How well do first-principles methods describe aragonite-type PbCO3?

Bulk modulus
- calculated, r²SCAN+rVV10: 70 GPa
- calculated, DFT (r2SCAN): 65.9 GPa
- expt.: 63 GPa (powder, high-pressure X-ray diffraction)

Static dielectric constant
- calculated, DFT (r2SCAN): 26.7
- calculated, DFT (PBEsol): 25.36
- expt.: 18.6 (powder, 288 K, dielectric measurement at 100 MHz)
- expt.: 22.66 (powder, coaxial line at 900 MHz)
- expt.: 18.1 (289 K)
- expt.: 18.58

Volume
- calculated, PBE0: 13.72 Å³/atom
- calculated, DFT (PBEsol): 13.3 Å³/atom
- calculated, revTPSS: 13.6 Å³/atom
- calculated, MACE-MPA-0 (a learned potential that was trained on PBE), at its own relaxed structure and not DFT's: 14.36 Å³/atom
- calculated, DFT (PBE): 14.09 Å³/atom
- calculated, hybrid DFT (HSE06): 13.75 Å³/atom
- calculated, r²SCAN+rVV10: 13.19 Å³/atom
- calculated, PET-OMat (a learned potential that was trained on PBE), at its own relaxed structure and not DFT's: 14.04 Å³/atom
- calculated, DFT (r2SCAN): 13.49 Å³/atom
- calculated, DFT-LDA: 12.7 Å³/atom
- calculated, MS2: 13.41 Å³/atom
- calculated, SCAN: 13.37 Å³/atom
- calculated, PET-OMat-S (machine-learned potential): 14.05 Å³/atom
- calculated, PET-MAD-S 1.6 (machine-learned potential): 13.57 Å³/atom
- expt.: 13.54 Å³/atom (diffraction)

Band gap
- calculated, hybrid DFT (HSE06): 4.63 eV
- calculated, PBE0: 5.62 eV
- calculated, BEEF-vdW: 3.44 eV
- calculated, r²SCANh: 4.56 eV
- calculated, DFT-LDA: 3.05 eV
- calculated, vdW-DF-cx: 3.27 eV
- calculated, DFT (r2SCAN): 3.82 eV
- calculated, AM05: 3.40 eV
- calculated, RPBE: 3.41 eV
- calculated, optB86b-vdW: 3.31 eV
- calculated, DFT (PBEsol): 3.25 eV
- calculated, r²SCAN+rVV10: 3.64 eV
- calculated, rev-vdW-DF2: 3.31 eV
- calculated, DFT (PBE): 3.36 eV
- expt.: 4.4 eV

Density
- calculated, HSE06+D3: 6.62 g/cm³
- calculated, r²SCAN+rVV10: 6.73 g/cm³
- calculated, DFT (PBEsol): 6.674 g/cm³
- calculated, hybrid DFT (HSE06): 6.45 g/cm³
- calculated, DFT (PBE): 6.296 g/cm³
- calculated, DFT (r2SCAN): 6.58 g/cm³
- expt.: 6.55 g/cm³ (cerussite)

Cohesive energy
- calculated, r²SCAN+rVV10: 5.4 eV/atom
- calculated, diffusion Monte Carlo, on the r²SCAN structure: 5.27 eV/atom
- calculated, DFT (PBE): 5.43 eV/atom
- calculated, RPA, on the r²SCAN structure: 4.97 eV/atom
- calculated, DFT (r2SCAN): 5.28 eV/atom
- expt.: 2358.3 kJ/mol, or 4.8884 eV per atom (298 K)